Cr3Al4 [#139], under biaxial strain of -2.4% in the (001) plane by LDA => density of states within about 0.2 eV of the Fermi level 0.530 states/eV per atom, spin polarisation near the Fermi level -5.29 %, largest spin moment on one atom 1.574 μB
MoAl5 [#182] by HSE06 => density of states within about 0.4 eV of the Fermi level 0.143 states/eV per atom, energy relative to the P321 structure -6.22 meV/atom
In2O3 [Cmc21], -1.5% biaxial strain in the (001) plane by PBEsol => volume 19.0 Å³/atom; vs observed: unstrained In2O3 (R-3c): volume = 12.61 Å³/atom (diffraction)
HfTi2Te6 [#162], under biaxial strain of +2.4% in the (0001) plane by TM (remark: doubtful: the average over energy may be far from the value at the Fermi level itself, and can even change the other way) => density of states within about 0.2 eV of the Fermi level 0.463 states/eV per atom
TaFe [#221], up-up-down-down spin configuration by r2SCAN => density of states within about 0.4 eV of the Fermi level 0.839 states/eV per atom, largest spin moment on one atom 1.561 μB
YGa3 [#221], (001) in-plane biaxial strain of -3%, no out-of-plane cell relaxation by PBEsol (remark: without LO-TO splitting) => highest zone-center phonon frequency 239 cm-1
ordered Mg0.4Zn0.6S0.4Te0.6 [#160], uniaxial strain ∥ [1-100]: -1% by TASK => calculated smallest direct gap 1.965 eV
SiS2 [P63/mmc] by HSE06+D3(BJ) (remark: doubtful: it includes the strain energy of another functional's geometry) => energy relative to the P6322 structure 196.9 meV/atom